DFT results

Within LDA, KBaTi2O6 [P4/mmm] (+0.8% biaxial strain in the (001) plane) is found to have a lattice parameter along the a axis of 3.943 Å, a unit-cell edge length c of 7.826 Å, a density of 5.026 g/cm^3, a nearest-neighbor distance averaged over all atoms of 2.114 Å, a shortest K–neighbor distance in the first coordination shell of 2.783 Å and a maximum distance from K to its first-shell neighbors of 2.788 Å.

BaZrAu<sub>4</sub>Al<sub>4</sub> [#99] (at p = 2 GPa) was studied in PBE, where its average volume per atom equals 20.3 Å3/atom.

Within PET-OMat-S (machine-learned potential), TiO<sub>2</sub> [#154] is found to have an average volume per atom of 20.2 Å3/atom. When TiO2 (P42/mnm) is measured, the volume is 10.41 Å³/atom (diffraction).

ordered CdS<sub>0.5</sub>Se<sub>0.5</sub> [#187] (under biaxial strain of +2.4% in the (0001) plane) was studied in r2SCAN (remark: without LO-TO splitting), where its highest-frequency Γ mode without LO–TO splitting equals 209 cm^-1.

Within PBE+D3(BJ), InBAsBi [#160] is found to have a formation energy per atom of 0.14 eV/atom.

Within PBEsol, KNbO<sub>3</sub> [#221] is found to have an average volume per atom of 12.6 Å3/atom. In experiments on KNbO3 (P4mm), the volume is 12.98 Å³/atom (diffraction).

Within PBE, LaLuAl<sub>2</sub>O<sub>6</sub> [#155] is found to have a hole effective mass (harmonic mean over directions) of 0.943 m_0.

Within PBE+D3(BJ), NaAuF<sub>4</sub> [#140] (remark: doubtful) is found to have a hole effective mass (harmonic mean over directions) of 2.456 m_0.

Within GW (G0W0@PBE), ordered Ge<sub>0.25</sub>Si<sub>0.75</sub> [#160] (at p = 2 GPa) is found to have a calculated electronic band gap of 1.00 eV.

Sb<sub>2</sub>Te<sub>3</sub> [#166] was studied in PBE+D3(BJ), where its lowest zone-center optical phonon frequency (negative if imaginary) equals 51.98 cm^-1.

HgBe<sub>2</sub>S<sub>2</sub>Se [#44] was studied in PW91, where its average volume per atom equals 18.7 Å3/atom.

Within LDA, a 2D sheet of Sb<sub>2</sub>SeTe<sub>2</sub> (strained +2.25% along both in-plane axes) (remark: without LO-TO splitting) is found to have a highest-frequency Γ mode without LO–TO splitting of 178 cm^-1.

Within PBE, ordered Zr<sub>0.25</sub>Ti<sub>0.75</sub>Si [#6] is found to have an average volume per atom of 15.7 Å3/atom.

TiPdSi<sub>2</sub> [#26] (under uniaxial strain of -3.6% in the [001] direction, other dimensions fixed) was studied in SevenNet-l3i5 (machine-learned potential) (remark: doubtful: it relaxed to a cell whose proportions differ from the given one's by over 8%), where its elastic strain energy equals 8.804 meV atom⁻¹ and its uniaxial stress (tension positive) equals -5.223 GPa.

LaLuO<sub>3</sub> [#12] was studied in r2SCAN, where its lattice parameter along the a axis equals 13.43 Å, its length of lattice vector b equals 3.823 Å, its unit-cell edge length c equals 6.461 Å, its density equals 8.161 g/cm^3, its nearest-neighbor distance averaged over all atoms equals 2.265 Å and its conventional unit cell angle β equals 117.4 deg.

Within PBE, MnPtCuNi<sub>5</sub> [#47] is found to have a net magnetic moment μ of 0.71 μB per atom.

L12-ordered AgAu<sub>3</sub> was studied in EAM (force field) (remark: without LO-TO splitting), where its highest-frequency Γ mode without LO–TO splitting equals 149 cm^-1.

CsHgBr<sub>3</sub> [#140] (at p = 0.5 GPa) was studied in PBE+D3 (remark: doubtful), where its calculated electronic band gap equals 0.00 eV. As measured, CsHgBr3 (trigonal noncentrosymmetric, P32) at ambient pressure has a band gap of 3.0 eV (powder, UV-vis diffuse reflectance).

Within PBE, ordered Zr<sub>0.5</sub>Ti<sub>0.5</sub>N [#187] (under biaxial strain of +0.75% in the (0001) plane) is found to have a density of states within about 0.2 eV of the Fermi energy of 0.266 states/eV per atom.

Si<sub>2</sub>GeO<sub>6</sub> [#5] (under biaxial strain of +0.75% in the (001) plane) was studied in PBEsol, where its lattice parameter along the a axis equals 8.723 Å, its length of lattice vector b equals 4.961 Å, its unit-cell edge length c equals 5.506 Å, its density equals 3.134 g/cm^3, its nearest-neighbor distance averaged over all atoms equals 1.650 Å and its perpendicular strain ε<sub>⊥</sub> along the (001) normal equals -0.292 %.

Within LDA, Sn<sub>3</sub>Ta<sub>3</sub>C<sub>4</sub>Ge<sub>2</sub> [#156] is found to have an average volume per atom of 17.5 Å3/atom.

Within PET-OMat-S (machine-learned potential), wurtzite CdTe (under biaxial strain of +3% in the (0001) plane) is found to have an average volume per atom of 37.8 Å3/atom. In experiments on unstrained CdTe (F-43m), the volume is 34.01 Å³/atom (diffraction).

Mn<sub>3</sub>ZnC [#221] was studied in LAK (remark: doubtful: it includes the strain energy of another functional's geometry), where its formation energy per atom equals 0.13 eV/atom.

Within PBEsol, NbW [#221] is found to have a formation energy per atom of -0.04 eV/atom.

delta-Ni<sub>2</sub>Si (+0.5% strain applied along the [001] axis) was studied in PET-OMAD-S (machine-learned potential), where its elastic strain energy equals 0.209 meV atom⁻¹ and its uniaxial stress (tension positive) equals 1.261 GPa.

AuTlS2 [P3m1] was studied in HSE06, where its calculated electronic band gap equals 0.00 eV.

Within PBEsol, CdSe [F-43m] (on the lattice of CdS) is found to have a calculated minimum direct band gap of 0.656 eV. In experiments on unstrained CdSe (zincblende, F-43m), the band gap is 1.7 eV (300 K).

Ta<sub>2</sub>NbC<sub>3</sub> [#71] was studied in PBEsol, where its density equals 12.39 g/cm^3, its nearest-neighbor distance averaged over all atoms equals 2.216 Å, its lattice parameter along the a axis equals 3.144 Å, its length of lattice vector b equals 4.437 Å, its unit-cell edge length c equals 9.434 Å and its average distance from the Nb site to its 6 nearest neighbors equals 2.232 Å.

ordered Al<sub>0.5</sub>Ga<sub>0.5</sub>As<sub>0.5</sub>P<sub>0.5</sub> [#25] (under biaxial strain of -1.2% in the (010) plane) was studied in GFN1-xTB (tight binding), where its average volume per atom equals 21.8 Å3/atom.

PtNiSi<sub>2</sub> [#26] (+2% strain applied along the [010] axis) was studied in r2SCAN+rVV10, where its electronic DOS g(E<sub>F</sub>) equals 0.263 states/eV per atom.

ScLuO3 [R3] was studied in r2SCAN, where its hole effective mass (harmonic mean over directions) equals 1.381 m_0 and its energy relative to the R32 ordering equals -11.09 meV atom⁻¹.

ordered In<sub>0.5</sub>Sc<sub>0.5</sub>N [#123] was studied in revPBE, where its single-crystal elastic constant C33 equals 249.7 GPa and its single-crystal elastic constant C44 equals 126.0 GPa.